DFT results

Compound; Symmetry; System; Theory; Remark; Result; observed
Ni2Ga2Sn; P-3m1; -; HSE06; -; lowest zone-center optical phonon frequency (negative if imaginary) 97.68 cm-1; -
Cd2Pb2P3Sb; C2; on the lattice of Cd2Sn2P3Sb; PET-OMat-S (machine-learned potential); without LO-TO splitting; highest phonon wavenumber at q = 0 (without LO–TO splitting) 296 cm-1; -
FeRhCoSi; F-43m, #216; -; HSE06; -; lowest zone-center optical phonon frequency (negative if imaginary) 222.5 cm-1; -
LaLuCu2O2Se2; P4mm; -; GGA-PBEsol; doubtful; "average electronic part of the relative permittivity 8.601; directionally averaged long-wavelength refractive index 2.933"; -
Rh2PtCuAl4; C222, #21; -; HSE06; -; lowest zone-center optical phonon frequency (negative if imaginary) 86.96 cm-1; -
ScInCO; P6_3mc, #186; -; GGA-PBEsol; -; atomic volume 13.6 Å^3/atom; -
CaMoO4; P2_1/c, #14; -; HSE06; -; atomic volume 33.2 Å^3/atom; CaMoO4 (I41/a): volume 12.98 Å³/atom (diffraction)
CaHfPt2; P4/mmm, #123; -; WC; -; atomic volume 19.7 Å^3/atom; -
Ca3Zn2Ga; P4/mmm; -1% biaxial strain in the (100) plane; r²SCAN; -; atomic volume 24.1 Å^3/atom; -
MgZnIn; F-43m, #216; with the lattice vectors of MgAuIn; r²SCAN; without LO-TO splitting; highest phonon wavenumber at q = 0 (without LO–TO splitting) 193 cm-1; -
H4SnN2F2; C2/m, #12; -; HSE06+D3(BJ); without LO-TO splitting; highest phonon wavenumber at q = 0 (without LO–TO splitting) 3549 cm-1; -
SrAs2Sc2O7; R32, #155; -; r²SCAN+D3(BJ); without LO-TO splitting; highest phonon wavenumber at q = 0 (without LO–TO splitting) 856 cm-1; -
B1 ZrN; -; +3% axial strain in the [111] direction; AM05; -; "mean density of states in a window of roughly ±0.2 eV centred on EF 0.326 states/eV per atom; average electron speed at the Fermi level 9.945 10⁵ m/s; isotropically averaged Drude plasma energy 8.629 eV; unscreened plasma energy in the basal plane 8.672 eV; c-axis Drude plasma frequency 8.544 eV; orientationally averaged ρλ figure of merit 6.929 10⁻¹⁶ Ω m²"; ZrN (Fm-3m): plasma energy 7.35 eV (film, 295 K, Drude-Lorentz fit to published optical spectra), plasma energy 8.08 eV (film, Drude-Lorentz fit to a published dielectric function), plasma energy 8.07 eV (film, 295 K, Drude-Lorentz fit to published optical spectra)
MnCoNi2Te8; C2/m, #12; -; rVV10; not the ground state; "mean density of states in a window of roughly ±0.4 eV centred on EF 0.603 states/eV per atom; spin polarization around the Fermi energy -9.61 %; polycrystalline shear modulus in the Voigt-Reuss-Hill approximation 17.08 GPa; isotropic Young's modulus in the Voigt–Reuss–Hill (VRH) scheme 45.38 GPa; maximum phonon frequency at Γ (simulation cell) 221.0 cm-1; largest single-site spin moment (m_max) 2.843 μ_B"; -
Cd5Hg3S8; P3m1, #156; -3% biaxial strain in (0001), no Poisson relaxation; GGA-PBEsol; without LO-TO splitting; highest phonon wavenumber at q = 0 (without LO–TO splitting) 322 cm-1; -
CrB-type YGe; -; biaxially strained by +1.6% in the (001) plane; r²SCAN; -; "mean density of states in a window of roughly ±0.2 eV centred on EF 0.444 states/eV per atom; average electron speed at the Fermi level 5.066 10⁵ m/s; energy difference ΔE with respect to the unstrained lattice 6.362 meV atom⁻¹; average in-plane stress (tensile positive) 2.746 GPa"; -
Ba4H4AtCl3; I4mm, #107; -; optB88-vdW; -; energy of mixing ΔE_mix (reference states: BaHAt and BaHCl, both in space group P4/nmm) 44.83 meV atom⁻¹; -
Zn3HgW2O8; P1, #1; -2.4% axial strain in the [001] direction; PET-MAD-S 1.6 (machine-learned potential); -; atomic volume 13.9 Å^3/atom; -
NbHfTaC3; Imm2, #44; -; r²SCAN; -; formation enthalpy -0.88 eV atom⁻¹; -
AgBC4P2N2; Cmm2, #35; -; HSE06; -; computed VBM–CBM gap 4.24 eV; -
calcite LuBO3; -; -; r²SCAN; -; atomic volume 11.3 Å^3/atom; volume 11.31 Å³/atom (diffraction)
Y2C3N6; C2/m, #12; -; r²SCAN; -; me* 0.80 mₑ; -
GaAl2BSb4; R3m, #160; -; r²SCAN; -; atomic volume 26.5 Å^3/atom; -
YRhAu2; I4/mmm, #139; -; HSE06; -; atomic volume 18.1 Å^3/atom; -
Ba2LaBiO6; Fm-3m, #225; -; MACE-MPA-0+D3(BJ) (machine-learned potential); -; atomic volume 17.4 Å^3/atom; -
Al3As2Sb; Imm2, #44; biaxially strained by +1.5% in the (010) plane; r²SCAN+D4; -; computed VBM–CBM gap 1.45 eV; -
chalcopyrite ZnSnP2; I-42d, #122; +2.4% biaxial strain in (100), no Poisson relaxation; GGA-PBEsol; -; computed min. direct gap 0.489 eV; unstrained ZnSnP2 (chalcopyrite, I-42d): band gap 1.45 eV
YTe; P4/nmm, #129; with the lattice vectors of ScTe; HSE06; -; computed VBM–CBM gap 0.00 eV; unstrained YTe (Fm-3m): band gap 0 eV (a metal, no gap)
Pb3Ta2O8; R-3m, #166; -; GGA-PBEsol; -; atomic volume 16.0 Å^3/atom; -
MnAu5; Cmmm; on the lattice of MnPd5; HSE03; -; "mean density of states in a window of roughly ±0.2 eV centred on EF 0.278 states/eV per atom; spin polarization around the Fermi energy -11.74 %; largest single-site spin moment (m_max) 4.435 μ_B"; -
hexagonal HfB2; -; -3% axial strain in the [11-20] direction; PET-OMAD-S (machine-learned potential); without LO-TO splitting; highest phonon wavenumber at q = 0 (without LO–TO splitting) 836 cm-1; -
TiSiC2; R3m, #160; -1% axial strain in the [0001] direction; SOGGA; -; "energy difference ΔE with respect to the unstrained lattice 1.209 meV atom⁻¹; uniaxial tensile stress (negative in compression) -3.275 GPa"; -